DFT results

Crystal	Symmetry	System	Theory	Result	experimental value
NbS<sub>2</sub>Cl<sub>2</sub>	C2/m	-2.4% strain along [100], no Poisson relaxation	PBE+D3(BJ)	average electron effective mass 0.88 m_e	-
RuPt4	I4/mmm	+1.5% biaxial strain in the (001) plane	SevenNet-0 (machine-learned potential)	E<sub>strained</sub> − E<sub>unstrained</sub> 3.781 meV per atom; average in-plane normal stress (+ tensile, − compressive) 2.535 GPa	-
TaSi<sub>4</sub>C<sub>3</sub>Ge<sub>2</sub>	R3m	-	rev-vdW-DF2	mean atomic volume 14.2 Å³/atom	-
LuTaO<sub>4</sub> (lutetium tantalate)	P-4m2	-	MACE-MPA-0 (machine-learned potential)	mean atomic volume 11.2 Å³/atom	LuTaO4 (P2/c): volume 11.92 Å³/atom (diffraction)
YScAlN3	P3m1	-	MACE-MPA-0 (machine-learned potential)	bulk modulus B<sub>0</sub> 181 GPa	-
Na	Im-3m	at 6 GPa	DFT-LDA	mean atomic volume 23.6 Å³/atom	Na (Im-3m) at ambient pressure: volume 37.98 Å³/atom (78 K, diffraction)
FeSi	P213	on the lattice of RuSi	DFT (PBE)	N(E) within ~0.2 eV of E<sub>F</sub> 0.872 states/eV per atom; spin polarisation near the Fermi level -75.10 %; maximum spin magnetic moment on a single atom 1.159 Bohr magnetons	-
Ni<sub>3</sub>B (trinickel boride)	Pnma	6 GPa	PET-OMat-S (machine-learned potential)	mean atomic volume 9.2 Å³/atom	Ni3B (Pnma) at ambient pressure: volume 9.48 Å³/atom (293 K, diffraction)